Calculated properties

LaClAt$_{2}$ (R3m), +3% (0001) biaxial strain by HSE06+D3 -> conduction-band effective mass 0.80 m_e
LiScZrCoCu$_{2}$Al$_{3}$ (Pm) by HSE -> atomic volume 16 Å³ per atom
nitrous oxide (Pnma), under 4 GPa by DFT-LDA (remark: doubtful) -> conduction-band effective mass 3.95 m_e
V$_{3}$Mo$_{5}$ (Im$\bar{3}$m) by r2SCAN+rVV10 -> E$_{form}$ -0.1 eV/atom
Sn$_{5}$S$_{2}$SeTe$_{2}$ (R$\bar{3}$m), -0.8% (0001) biaxial strain by GGA-PBEsol -> ΔE vs. the undeformed cell 0.852 meV/atom, ⟨σ$_{∥}$⟩ (tension positive) -0.610 GPa
LuCuSn$_{2}$ (P4/nmm) by r2SCAN+rVV10+SOC (remark: doubtful: it includes the strain energy of another functional's geometry) -> E$_{form}$ -0.4 eV/atom
hcp copper by PET-MAD-S 1.6 (machine-learned potential) -> bulk elastic modulus 138 GPa [expt.: Cu (Fm-3m): bulk modulus = 140 GPa (293 K, soft)]
AgCu$_{3}$Al$_{3}$ (I4mm), fixed AgCu$_{3}$In$_{3}$ cell by GGA-PBEsol -> electronic density of states near the Fermi level (within about 0.2 eV) 0.377 states/eV per atom
Ir$_{2}$Pb (Pnma) by GGA-PBEsol -> electronic density of states near the Fermi level (within about 0.4 eV) 0.680 states/eV per atom, Voigt–Reuss–Hill shear modulus 52.16 GPa, E$_{Hill}$ 143.1 GPa, ν (Hill average) 0.371, longitudinal wave velocity of the polycrystalline aggregate 3.629 km/s, transverse sound velocity v$_{t}$ of the polycrystalline aggregate 1.641 km/s
GeSi6C (Amm2), +1.5% uniaxial strain along [001] by r²SCAN -> electronic density of states near the Fermi level (within about 0.2 eV) 0.059 states/eV per atom, ΔE vs. the undeformed cell 1.811 meV/atom, longitudinal stress in uniaxial tension (+) or compression (−) 2.222 GPa
AuIn2 (Fm-3m), +1.5% uniaxial strain along [111], other dimensions held by r²SCAN -> theoretical energy gap 0.0 eV [expt.: unstrained AuIn2 (Fm-3m): band gap = 0 eV (a metal, no gap)]
Ba$_{10}$N$_{4}$SeS$_{3}$ (P1) by r²SCAN -> conduction-band effective mass 0.39 m_e
Al$_{3}$GaN$_{3}$P (Cm) by GGA-PBEsol (remark: doubtful: the gap is so narrow that the bands may be inverted) -> hole effective mass (harmonic mean over directions) 0.357 m_e
Li$_{2}$V$_{2}$SeTe$_{3}$ (P3m1), under 4 GPa by GGA-PBEsol -> Voigt–Reuss–Hill shear modulus 46.47 GPa, E$_{Hill}$ 115.8 GPa, elastic stiffness constant C$_{11}$ 145.3 GPa, elastic stiffness constant C$_{12}$ 44.43 GPa, elastic stiffness constant C$_{13}$ 48.70 GPa
BaAu2Al2 (I4/mmm), at 0.5 GPa by r²SCAN -> theoretical energy gap 0.0 eV
W$_{6}$NiGa (Pm$\bar{3}$) by r²SCAN -> atomic volume 15 Å³ per atom